DFT results

Within HSE06@PBE, ordered Na$_{1.5}$Li$_{1.5}$Bi [P3m1] is found to have a calculated E$_g$ (direct) of 0.631 eV. La$_2$O$_2$Te [I4/mmm] (in the Gd$_2$O$_2$Te lattice) was studied in HSE06 hybrid DFT, where its calculated E$_g$ (direct) equals 2.997 eV. ordered In$_{0.5}$Al$_{0.5}$N [Pmmn] (in the ScAlN$_2$ lattice) was studied in GGA-PBE, where its calculated E$_g$ (direct) equals 2.551 eV. As measured, In0.5Al0.5N (alloy, wurtzite, P63mc) has an optical gap of 2.56 eV (film, sputtered on sapphire, degenerate n-type 10^20-10^21 cm-3, Burstein-Moss shifted). KGaF$_4$ [I4/mcm] was studied in HSE06@PBE, where its calculated E$_g$ (direct) equals 6.928 eV. BaPbZr$_2$O$_6$ [I4mm] ((001)-plane biaxial strain: +1.6%) was studied in PBE0@PBE, where its calculated E$_g$ (direct) equals 5.861 eV. cubic diamond (C) ((001)-plane biaxial strain: -1%) was studied in HSE06+D4, where its calculated E$_g$ (direct) equals 6.895 eV. As measured, unstrained C (Fd-3m) has a smallest direct gap of 7.3 eV (ultraviolet reflectance with Kramers-Kronig analysis). In$_2$GaP$_2$As [Imm2] ((001)-plane biaxial strain: +1.5%) was studied in HSE06@PBE, where its calculated E$_g$ (direct) equals 0.743 eV. Within HSE06@PBE, Ag2ZnSnS4 [I-42m] (+1.6% biaxial strain in the (100) plane) is found to have a calculated E$_g$ (direct) of 1.188 eV. B3 ZnO was studied in GW (G0W0 from PBE), where its calculated E$_g$ (direct) equals 1.673 eV. Measurements on it find a band gap of 3.27 eV (zinc blende). Ca$_6$Sb$_3$Br$_2$Cl [P31m] (in the Ca$_6$As$_3$Br$_2$Cl lattice) was studied in GGA-PBEsol, where its calculated E$_g$ (direct) equals 1.135 eV. ordered Ga$_{0.5}$Al$_{1.5}$O$_3$ [R-3] ((0001) plane strained biaxially by +2%, remaining dimensions unchanged) was studied in DFT-LDA, where its calculated E$_g$ (direct) equals 4.428 eV. When Ga0.5Al1.5O3 (alloy, R-3c) is measured, the band gap is 7.88 eV (film, XPS energy-loss onset). Li$_8$GeO$_6$ [P6$_3$cm] (uniaxially strained by +1% along [1-100], zero transverse strain) was studied in HSE06@PBE, where its calculated E$_g$ (direct) equals 5.375 eV. Within GW (G0W0 from PBEsol), ordered Sn$_{0.25}$Ge$_{0.75}$S [Pm] is found to have a calculated E$_g$ (direct) of 1.559 eV. Experiment gives Sn0.25Ge0.75S (Pnma) a smallest direct gap of 1.43 eV (nanostructure, diffuse reflectance). Within DFT-LDA, Cs$_2$YAsSe [P-6m2] (remark: doubtful: the gap is so narrow that the bands may be crossed or inverted) is found to have a calculated E$_g$ (direct) of 0.126 eV. WMo3O12 [Pm] was studied in GGA-PBEsol, where its calculated E$_g$ (direct) equals 2.215 eV. PbSi$_5$N$_8$ [R-3m] ((0001)-plane biaxial strain: +1.5%) was studied in HSE06@PBE, where its calculated E$_g$ (direct) equals 2.240 eV. Within HSE03, SbFeO$_2$F$_2$ [C2/c] (P = 8 GPa) is found to have a calculated E$_g$ (direct) of 2.121 eV and a largest local spin magnetic moment μ$_{spin}$ of 4.261 Bohr magnetons. AgCuO [Cmme] (uniaxially strained by +2% along [001], zero transverse strain) was studied in GGA-PBE, where its calculated E$_g$ (direct) equals 0.318 eV. HfZr$_2$Se$_6$ [C2/m] (uniaxially strained by +2.4% along [100], zero transverse strain) was studied in PBE+D3(BJ) (remark: doubtful: the gap is so narrow that the bands may be crossed or inverted), where its calculated E$_g$ (direct) equals 0.435 eV. Within PBEsol0, ordered Sn$_{0.5}$Ge$_{0.5}$O$_2$ [Cmmm] is found to have a calculated E$_g$ (direct) of 3.445 eV. Within r2SCAN+D3(BJ), Sn7ZnO8 [Pmm2] (-1.5% biaxial strain in the (001) plane) is found to have a calculated E$_g$ (direct) of 1.500 eV. Within HSEsol, Na$_3$CuCl$_4$ [P-43m] is found to have a calculated E$_g$ (direct) of 3.553 eV. GeC [P6$_3$/mmc] (P = 1 GPa) was studied in PBE0, where its calculated E$_g$ (direct) equals 1.696 eV. Within HSE06@PBE, smithsonite (ZnCO$_3$) [R-3c] ((10-10)-plane biaxial strain: -2%) is found to have a calculated E$_g$ (direct) of 6.732 eV. Within HSE06@PBE, cubic HfO2 [Fm-3m] is found to have a calculated E$_g$ (direct) of 5.636 eV. In the lab, HfO2 (monoclinic, P21/c) shows a smallest direct gap of 5.61 eV (powder, 300 K, diffuse reflectance). Within AM05, ZnSiN$_2$ [P3m1] (P = 3 GPa) is found to have a calculated E$_g$ (direct) of 0.912 eV. ordered In$_{0.5}$Ga$_{0.5}$Te [P6$_3$mc] was studied in PBE+D3(BJ) (remark: doubtful: the gap is so narrow that the bands may be crossed or inverted), where its calculated E$_g$ (direct) equals 0.157 eV. HgZn3S4 [Pm] (+3% biaxial strain in the (010) plane) was studied in GGA-PBEsol, where its calculated E$_g$ (direct) equals 0.783 eV. GeBi$_3$SbTe$_7$ [P3m1] ((0001) plane strained biaxially by +3%, remaining dimensions unchanged) was studied in HSE06@PBE (remark: doubtful: the step to a band edge, which was taken from another method's bands, may not hold here), where its calculated E$_g$ (direct) equals 0.536 eV. Within GGA-PBE, ordered HfS$_{1.5}$Te$_{0.5}$ [Ima2] (remark: doubtful: the gap is so narrow that the bands may be crossed or inverted) is found to have a calculated E$_g$ (direct) of 0.084 eV. Within GLLB-SC, cubic Na$_3$SbS$_4$ (P = 1 GPa) is found to have a calculated E$_g$ (direct) of 3.657 eV. cubic perovskite CaHfO3 [Pm-3m] (at 9 GPa) was studied in GGA-PBEsol, where its calculated E$_g$ (direct) equals 3.921 eV.